Within GGA-PBEsol, Na3Sb (space group Immm) is found to have a length of lattice vector a of 5.266 Å, a b-axis lattice constant of 5.270 Å, a unit cell dimension c of 7.410 Å, a density of 3.080 g cm⁻³, an average nearest-neighbor distance of 3.220 Å and an average nearest-neighbor distance around Sb (CN = 8) of 3.220 Å. In the lab, Na3Sb (hexagonal, P63/mmc) shows a density of 2.67 g/cm³ (calculated from crystal structure). The Sb_Se defect (next to 1 Mg and 3 Y) in ordered Y2Mg0.5Zn0.5Se4 (space group I-4m2) (1 of 16 replaced) was studied in GGA-PBE, where its length of lattice vector a equals 8.218 Å, its unit cell dimension c equals 11.73 Å, its mean dopant–neighbour distance over the 4 closest atoms equals 2.987 Å and its change in average atomic volume equals 1.312 %. Within r²SCAN, the Si_As defect in Ag3AsS4 (space group P-43m) (1 of 4 replaced) is found to have a length of lattice vector a of 5.641 Å, a mean dopant–neighbour distance over the 4 closest atoms of 2.134 Å and a change in average atomic volume of -1.233 %. RuNiCu3 (space group I4mm) was studied in GGA-PBEsol, where its length of lattice vector a equals 2.519 Å, its unit cell dimension c equals 18.31 Å, its density equals 10.01 g cm⁻³, its average nearest-neighbor distance equals 2.493 Å and its shortest interatomic distance d_min equals 2.467 Å. Within GGA-PBEsol, Co substituting for Cu (site 1 of 2) in Cu2ZnGeTe4 (space group I-4) (under +0.8% of biaxial strain in the (001) plane, 25% Co) is found to have a length of lattice vector a of 6.023 Å, a unit cell dimension c of 11.75 Å, a mean dopant–neighbour distance over the 4 closest atoms of 2.463 Å and a change in average atomic volume of -0.414 %. Ag9InSnSb (space group P4mm) was studied in GGA-PBE, where its length of lattice vector a equals 4.237 Å and its unit cell dimension c equals 12.97 Å. Within GGA-PBE, the B_Ge defect (site 9 of 15) in ordered Sn0.0625Ge0.9375 (space group Cm) (1 of 30 replaced) is found to have a length of lattice vector a of 15.11 Å, a b-axis lattice constant of 4.035 Å, a unit cell dimension c of 14.06 Å, a mean dopant–neighbour distance over the 4 closest atoms of 2.168 Å and a change in average atomic volume of -3.465 %. Hf substituting for Y in Ce2YO3 (space group P-3m1) (1 in 4) was studied in GGA-PBEsol, where its length of lattice vector a equals 3.396 Å, its unit cell dimension c equals 8.508 Å, its mean dopant–neighbour distance over the 6 closest atoms equals 2.212 Å and its change in average atomic volume equals -1.537 %. 2H-Si0.5Ge0.5 was studied in GGA-PBEsol, where its length of lattice vector a equals 3.913 Å, its unit cell dimension c equals 6.462 Å, its density equals 3.904 g cm⁻³, its average nearest-neighbor distance equals 2.401 Å and its closest contact distance among atoms other than hydrogen equals 2.401 Å. Sn2PtS5Se (space group P3m1) was studied in rev-vdW-DF2, where its length of lattice vector a equals 3.674 Å and its unit cell dimension c equals 16.84 Å. Within GGA-PBE, the Hg_Cd defect (site 2 of 2) in MgCdZnS3 (space group P3m1) (1 of 6 replaced) is found to have a length of lattice vector a of 4.017 Å, a unit cell dimension c of 19.78 Å, a mean dopant–neighbour distance over the 4 closest atoms of 2.559 Å and a change in average atomic volume of 0.234 %. Within r²SCAN, KNaSe (space group F-43m) is found to have a length of lattice vector a of 7.295 Å. Within GGA-PBE, an isolated sheet of SbTaS4 is found to have a length of lattice vector a of 3.628 Å, a b-axis lattice constant of 6.577 Å, an average nearest-neighbor distance of 2.501 Å, a vertical height h between the lowest and highest atoms of 2.890 Å and an average nearest-neighbor distance around Ta (CN = 6) of 2.485 Å. Within GGA-PBEsol, HfWCN (space group P3m1) is found to have a length of lattice vector a of 2.970 Å, a unit cell dimension c of 5.758 Å, a density of 14.66 g cm⁻³, an average nearest-neighbor distance of 2.203 Å and a shortest interatomic distance d_min of 2.160 Å. vacancy-ordered double perovskite Rb2TeCl6 (space group Fm-3m) was studied in r²SCAN, where its length of lattice vector a equals 10.28 Å, its density equals 3.124 g cm⁻³, its average nearest-neighbor distance equals 2.788 Å and its shortest interatomic distance d_min equals 2.546 Å. When it is measured, a = 10.233 Å (K2PtCl6 type, single crystal, Weissenberg and precession X-ray) and the density is 3.146 g/cm³. Within GGA-PBE, Ag (space group Fm-3m) is found to have a length of lattice vector a of 4.150 Å. In experiments on it, a = 4.09 Å (fcc, 300 K, derived from recommended density). Within GGA-PBEsol, CsAlO2 (space group Fd-3m) is found to have a length of lattice vector a of 8.120 Å. Experiment gives it a = 8.098 Å (diffraction). Within PBE+D3(BJ), the Bi_V defect in WVS4 (space group P-6m2) (1 of 4 replaced) is found to have a length of lattice vector a of 3.226 Å, a unit cell dimension c of 11.92 Å, a mean dopant–neighbour distance over the 6 closest atoms of 2.623 Å and a change in average atomic volume of 5.657 %. Within GGA-PBEsol, Sb substituting for Si (6-fold site) in IrPtSi2 (space group P21/m) (1 in 16) is found to have a length of lattice vector a of 5.439 Å, a b-axis lattice constant of 3.603 Å, a unit cell dimension c of 6.041 Å, a mean dopant–neighbour distance over the 6 closest atoms of 2.618 Å and a change in average atomic volume of 2.092 %. Within GGA-PBE, Sr substituting for Sc (site 2 of 3) in ScAlN2 (space group Cm) (16.7% Sr) is found to have a length of lattice vector a of 17.91 Å, a b-axis lattice constant of 3.334 Å, a unit cell dimension c of 5.206 Å, a mean dopant–neighbour distance over the 4 closest atoms of 2.429 Å and a change in average atomic volume of 4.045 %. Within rev-vdW-DF2, ordered Sn0.5Ge0.5Bi2Te4 (space group C2/m) is found to have a length of lattice vector a of 27.81 Å, a b-axis lattice constant of 4.402 Å, a unit cell dimension c of 7.640 Å, a density of 7.306 g cm⁻³, an average nearest-neighbor distance of 3.068 Å and a lattice parameter β (conventional cell) of 95.36 degrees. Hf3ZrO8 (space group P-4m2) was studied in GGA-PBEsol, where its length of lattice vector a equals 3.561 Å and its unit cell dimension c equals 10.29 Å. Within r²SCAN, Cl substituting for S (next to 3 Ti) in Na2CuTiS4 (space group P-6m2) (25% Cl) is found to have a length of lattice vector a of 4.112 Å, a unit cell dimension c of 11.58 Å, a mean dopant–neighbour distance over the 3 closest atoms of 2.374 Å and a change in average atomic volume of 2.059 %. A (001) film of PtAs2 (about 11 Å thick) was studied in GGA-PBEsol, where its length of lattice vector a equals 3.613 Å, its b-axis lattice constant equals 10.91 Å, its average nearest-neighbor distance equals 2.489 Å and its vertical height h between the lowest and highest atoms equals 9.615 Å. Ni3Pd (space group Pmmn) was studied in GGA-PBE, where its length of lattice vector a equals 4.211 Å, its b-axis lattice constant equals 5.143 Å, its unit cell dimension c equals 4.475 Å, its density equals 9.682 g cm⁻³, its average nearest-neighbor distance equals 2.508 Å and its shortest interatomic distance d_min equals 2.487 Å. Zn substituting for As in Fe4AsP (space group P4mm) (25% Zn) was studied in GGA-PBE (remark: not the ground state), where its length of lattice vector a equals 3.481 Å, its unit cell dimension c equals 5.935 Å, its mean dopant–neighbour distance over the 9 closest atoms equals 2.484 Å and its change in average atomic volume equals -1.805 %. Within GGA-PBE, Föppl-structure LiO is found to have a length of lattice vector a of 3.159 Å, a unit cell dimension c of 7.679 Å, a density of 2.296 g cm⁻³, an average nearest-neighbor distance of 1.808 Å and a shortest interatomic distance d_min of 1.549 Å. As measured, it has a = 3.183, c = 7.726 Å (diffraction) and a density of 2.31 g/cm³ (hexagonal, 298 K). VPdNi2Ge2 (space group P4mm) was studied in GGA-PBEsol, where its length of lattice vector a equals 3.571 Å, its unit cell dimension c equals 6.175 Å, its density equals 8.858 g cm⁻³, its average nearest-neighbor distance equals 2.402 Å and its average nearest-neighbor distance around V (CN = 9) equals 2.642 Å. Within GGA-PBEsol, P substituting for As in Na2Mn2AsSb (space group P4mm) (1 in 4) is found to have a length of lattice vector a of 4.145 Å, a unit cell dimension c of 7.222 Å, a mean dopant–neighbour distance over the 4 closest atoms of 2.389 Å and a change in average atomic volume of -1.060 %. ordered Ag3In0.5Ga0.5 (space group P4/mmm) was studied in GGA-PBEsol, where its length of lattice vector a equals 4.140 Å, its unit cell dimension c equals 7.888 Å, its density equals 10.21 g cm⁻³, its average nearest-neighbor distance equals 2.837 Å and its average nearest-neighbor distance around Ga (CN = 12) equals 2.852 Å. The O_N defect (site 2 of 2) in phenacite-type Ge3N4 (1 of 16 replaced) was studied in GGA-PBEsol, where its length of lattice vector a equals 8.092 Å, its unit cell dimension c equals 3.109 Å, its mean dopant–neighbour distance over the 3 closest atoms equals 1.918 Å and its change in average atomic volume equals 1.751 %. Within GGA-PBEsol, the Ge_Hf defect in HfSnO4 (space group P-421m) (1 of 4 replaced) is found to have a length of lattice vector a of 4.757 Å, a unit cell dimension c of 6.352 Å, a mean dopant–neighbour distance over the 6 closest atoms of 1.942 Å and a change in average atomic volume of -3.118 %.